Compound, Symmetry, Theory, Remark, Result, experiment
CsH, I41/amd, r2SCAN, -, magnetization M 0.00 μB per atom, -
KNaF₂, "Fd3̄m, #227", r2SCAN, -, formation energy per atom -2.90 eV per atom, -
BaBe2Ge2O7, Pmn21, r2SCAN, -, crystal density 4.82 g/cm^3; signed distance to the hull of all other phases (positive above) -31 meV per atom; cohesive energy Ec 5.64 eV per atom, -
PaO2I, P-3m1, r2SCAN+rVV10, -, exfoliation energy per unit area 17.8 meV/Å^2, -
Na2Fe2MoO5, C2/m, r2SCAN+U, -, volume per atom 10.7 Å³ per atom, -
Au₂TiIn, "Fm3̄m, #225", r2SCAN, -, volume per atom 18.0 Å³ per atom, volume 17.38 Å³/atom (diffraction)
RuInGa, Fdd2, HSE06, -, calculated direct band gap 1.18 eV, -
Ba₂FeMoO₆, "R3̄m, #166", r2SCAN, -, volume per atom 13.7 Å³ per atom, Ba2FeMoO6 (Fm-3m): volume 13.13 Å³/atom (diffraction)
PmMg₉Zn₆Bi₁₁, "P1, #1", r2SCAN, 4f moments left out, magnetization M 0.00 μB per atom, -
ThMnCuGe₂, "P4/nmm, #129", r2SCAN, -, formation energy per atom -0.54 eV per atom, -
Nb5AuBeGa, Fmmm, r2SCAN, -, calculated band gap 0.00 eV, -
LaAgAu, "P6̄2m, #189", r2SCAN, -, formation energy per atom -0.64 eV per atom, -